DFT results

When triclinic C11H8ClN3O [P-1, No. 2] is calculated with r2SCAN+rVV10, the 2p-projected electron count per N site in the occupied bands is 3.5, the DOS-weighted average of E − E_VBM over occupied N 2p states is -4.83 eV, the 3p-projected electron count per Cl site in the occupied bands is 5.1 and the DOS-weighted average of E − E_VBM over occupied Cl 3p states is -3.30 eV.
When orthorhombic CrAsS3 [Pnma, No. 62] is calculated with hybrid DFT (HSE06), the computed VBM–CBM gap is 1.8 eV.
We ran DFT (r2SCAN) on tetragonal NbWMo14 [P4/mmm, No. 123] and found that its 4d-projected electron count per Nb site in the occupied bands is 4.1, its normalized first moment of the occupied Nb 4d projected density of states about EF is -2.68 eV, its 5d-projected electron count per W site in the occupied bands is 4.8, its normalized first moment of the occupied W 5d projected density of states about EF is -3.01 eV, its 4d-projected electron count per Mo site in the occupied bands is 5.2 and its normalized first moment of the occupied Mo 4d projected density of states about EF is -2.89 eV.
We ran DFT (r2SCAN) on monoclinic IrPdB [P21/m, No. 11] and found that its partial DOS of Ir 5d states at EF per eV and Ir atom is 0.44, its partial DOS of Pd 4d states at EF per eV and Pd atom is 0.32 and its partial DOS of B 2p states at EF per eV and B atom is 0.079.
When monoclinic La4Ag2In5 [P2/m, No. 10] is calculated with DFT (r2SCAN), the saturation magnetisation μ_0M_s is 0.023 T and the electron spin polarisation at εF is 9 %.
When monoclinic Sr6ZnIn3 [P21/m, No. 11] is calculated with DFT (r2SCAN), the volume per atom is 35 A^3/atom.
We ran r2SCAN+rVV10 on monoclinic C14H14INO [P21, No. 4] and found that its minimum hydrogen–nitrogen bond distance d_min is 1.02 Å, its minimum carbon–hydrogen bond distance d_min is 1.08 Å, its minimum carbon–oxygen bond distance d_min is 1.22 Å, its minimum carbon–nitrogen bond distance d_min is 1.37 Å, its nearest-neighbour C–C distance is 1.38 Å and its minimum carbon–iodine bond distance d_min is 2.11 Å.
We ran DFT (r2SCAN) on Sr2Ca7Mg2 [C2/m] and found that its worst-axis ρ0λ is 32.1 ×10⁻¹⁶ Ω m².
We ran DFT (r2SCAN) on monoclinic CaCeY2N4 [P2/m, No. 10] and found that its zz component of the Ca electric-field-gradient tensor in its principal axis system is -0.89 ×10²¹ V/m², its Ca quadrupolar asymmetry parameter ηQ is 0.74, its Ca quadrupolar coupling constant CQ (absolute value) is 0.876 MHz, its highest NQR transition frequency for Ca is 0.177 MHz, its zz component of the Ce electric-field-gradient tensor in its principal axis system is -12.2 ×10²¹ V/m² and its Ce quadrupolar asymmetry parameter ηQ is 0.03.
When hexagonal iron tetraboride (FeB4) [P63/mmc, No. 194] is calculated with DFT (r2SCAN), the volume scaling exponent of the magnetic moment is 4.20 and the bulk modulus of elasticity is 242 GPa. Experiment gives FeB4 (orthorhombic Pnnm) a bulk modulus of 252 GPa (300 K, single crystal X-ray diffraction in diamond anvil cell).
When tetragonal PdAuGa4 [I41/amd, No. 141] is calculated with DFT (r2SCAN), the 4p-projected electron count per Ga site in the occupied bands is 2.0 and the normalized first moment of the occupied Ga 4p projected density of states about EF is -3.75 eV.
We ran r2SCAN+rVV10 on monoclinic Tl2MnHf2Se6 [C2/m, No. 12] and found that its me* along a is 0.39 m0, its conduction-band effective mass along b is 1.7 m0 and its out-of-plane (⊥ ab) electron effective mass m* is 2.3 m0.